compound  space group  system  theory  remark  result  observed
Mg4STe3  P-4m2  +1.5% biaxial strain in the (001) plane  DFT (PBE)  -  strain perpendicular to the (001) plane -2.287 %  -
CrMoN$_2$  P4/mmm  -  SevenNet-l3i5 (machine-learned potential)  -  ΔE$_f$ -0.25 eV per atom  -
fluorite-type CoSi2  Fm-3m  +1% uniaxial strain along [111], other dimensions held  DFT-LDA  without LO-TO splitting  maximum zone-center phonon frequency (no LO-TO splitting) 349 1/cm  -
Ta2Nb2AsBi3  C2  -  PET-OMAD-S (machine-learned potential)  -  atomic volume 21.1 Å^3/atom  -
B3N2P  Cm  -  rev-vdW-DF2  -  atomic volume 9.7 Å^3/atom  -
Rb$_2$K$_4$Mn$_2$O$_5$  P4$_2$/mnm  -  PBE+U  -  net spin moment 0.00 μB/atom  -
ZrSSe  P2$_1$/m  -  r²SCAN+D3(BJ)  -  density ρ 4.611 g cm⁻³; average nearest-neighbor distance ⟨d$_{NN}$⟩ 2.596 Å; unit-cell edge length a 6.057 Å; b-axis length 3.728 Å; lattice constant c 6.453 Å; lattice angle β of the conventional cell 90.67 deg  -
BaSc$_2$HfO$_6$  R32  -  vdW-DF-C09  doubtful  hole effective mass m$_h$* harmonically averaged over directions 0.968 m0  -
Co$_2$Pd  I4/mcm  -  PET-OMat-S (machine-learned potential)  -  ΔE$_f$ 0.42 eV per atom  -
CeOTe  F$\bar{4}$3m  -  r2SCAN meta-GGA  -  theoretical minimum vertical band gap 0.887 eV  -
MnTe  P63/mmc  -  DFT-LDA  without LO-TO splitting  maximum zone-center phonon frequency (no LO-TO splitting) 224 1/cm  MnTe (F-43m): highest zone-centre phonon 190 cm⁻¹ (film, 17 K, Raman scattering)
Ge$_2$Sc$_2$Te$_5$  P$\bar{3}$m1  +3% [1$\bar{1}$00] uniaxial strain  HSEsol  -  theoretical energy gap 0.96 eV  -
hcp Au  P63/mmc  -  RPBE  -  atomic volume 18.5 Å^3/atom  volume 17.77 Å³/atom (diffraction)
LaMnZn2  P4/mmm  -2% uniaxial strain along [100]  CHGNet 0.3.0 (machine-learned potential)  -  strain-induced change in total energy 0.702 meV atom⁻¹; σ$_{uniaxial}$ (tensile > 0) -0.555 GPa  -
Ga$_2$B$_3$P$_5$  Imm2  +2.4% [001] uniaxial strain  DFT (PBEsol)  -  unit-cell edge length a 3.397 Å; b-axis length 17.05 Å; lattice constant c 5.095 Å; density ρ 3.676 g cm⁻³; average nearest-neighbor distance ⟨d$_{NN}$⟩ 2.060 Å; shortest P–neighbor distance in the first coordination shell 1.994 Å  -
CuGa$_2$SiN$_4$  P$\bar{6}$m2  -  DFT (PBEsol)  -  unit-cell edge length a 3.189 Å; lattice constant c 9.351 Å; density ρ 5.787 g cm⁻³; average nearest-neighbor distance ⟨d$_{NN}$⟩ 1.889 Å; shortest N–neighbor distance in the first coordination shell 1.841 Å; distance from N to its farthest first-shell neighbor 1.959 Å  -
Zn3HgSTe3  Pmm2  -  PET-OMat-S (machine-learned potential)  -  ΔE$_f$ -0.42 eV per atom  -
tungsten triselenide (WSe$_3$)  Pm$\bar{3}$m  -  RPBE  -  elastic tensor component C$_{44}$ 18.09 GPa; polycrystalline Poisson's ratio ν (Hill average) 0.312; polycrystalline P-wave velocity 4.477 km s⁻¹; aggregate shear-wave velocity V$_S$ 2.342 km s⁻¹; Debye temperature from elastic constants 246.4 K  -
HfPtSe$_2$Te$_2$  Pm  biaxial ε$_∥$ = -4.5%, (100) plane  PBE+D3(BJ)  -  electronic DOS in a window of about ±0.2 eV centered on the Fermi energy 0.335 states/eV per atom; strain-induced change in total energy 31.20 meV atom⁻¹; mean in-plane stress (negative in compression) -4.484 GPa  -
Ga2B2N3P  Amm2  -  DFT (PBEsol)  -  ΔE$_f$ -0.23 eV per atom  -
cotunnite-type magnesium hydride  -  -  DFT (PBEsol)  -  energy difference ΔE with respect to the Pbcn phase 50.71 meV atom⁻¹  -
Li$_8$VO$_6$  R$\bar{3}$  biaxial ε$_∥$ = -1%, (0001) plane  DFT (PBE)  doubtful  electronic DOS in a window of about ±0.4 eV centered on the Fermi energy 0.234 states/eV per atom; spin polarisation near the Fermi level 99.26 %  -
SnGe  P6$_3$/mmc  -  PW91  doubtful: it includes the strain energy of another functional's geometry  ΔE$_f$ 0.22 eV per atom  -
Mg2TiGeO6  R3  -3% biaxial strain in the (0001) plane  HSE06 hybrid DFT  -  theoretical minimum vertical band gap 5.322 eV  -